First-principles data

ordered Na0.5Li0.5NbO3 (No. 146)
functional: PET-OMat-S (machine-learned potential)
polycrystalline shear modulus in the Voigt-Reuss-Hill approximation: 33.97 GPa
aggregate Young's modulus Y (VRH): 88.41 GPa
mixing enthalpy with respect to R-3 LiNbO3 and R-3 NaNbO3: 9.390 meV/atom
Hill-averaged Poisson ratio: 0.301
speed of sound (longitudinal, polycrystalline): 5.387 km s⁻¹
S-wave velocity of the polycrystalline material: 2.873 km s⁻¹

(0001) MoRu3 surface (No. 194), 8.6 Å thick film
functional: PBE
work function φ: 4.65 eV

C3Si5 (R3m)
functional: MACE-MPA-0 (machine-learned potential)
E_f: 0.20 eV per atom

CrMoCN (Pmm2), neutral O interstitial, 32-atom cell
functional: PBE
remark: doubtful
total spin moment per cell: 0.762 μB

ordered Ge0.25Sn0.75O2 (No. 47)
functional: PBE
E_f: -1.59 eV per atom

MgZnO2 (R-3m)
functional: r2SCAN
lattice constant a: 3.001 Å
cell length c: 14.63 Å

TiCu2Al (P4mm)
functional: PET-OMAD-S (machine-learned potential)
remark: without LO-TO splitting
highest Γ-point phonon frequency: 300 cm⁻¹

(1 1 1) Pd surface (No. 225), 17.9 Å thick film
functional: PBEsol
work function φ: 5.37 eV
experiment: work function = 5.55 eV ((111) face)

rock-salt NaBr (Fm-3m), (110) surface, 10.6 Å film
functional: PBE
surface energy σ: 0.26 J/m²
experiment: NaBr (Fm-3m): surface energy = 0.178 J/m² ((001) face, extrapolated to 0 K, cleavage or contact angle)

ZrMoTeO8 (No. 156)
functional: PBE+D3(BJ)
remark: doubtful
orientationally averaged effective hole mass (harmonic average): 4.870 m₀

HfTa3O8 (I4/mmm)
functional: MACE-MPA-0 (machine-learned potential)
average volume per atom: 10.6 Å^3/atom

willemite-II Si3N4
functional: MS2
theoretical largest E_g near the Fermi energy: 4.497 eV
theoretical occupied-unoccupied gap: 4.497 eV
experiment: Si3N4 (amorphous): band gap = 5.0 eV (approximate value)